Calculated properties

[r2SCAN+D3] L21 Co2FeSi: ΔEf = -0.45 eV/atom [measured: formation enthalpy = -154 kJ/mol, or -0.398 eV/atom (powder, 298 K, high-temperature direct synthesis calorimetry)]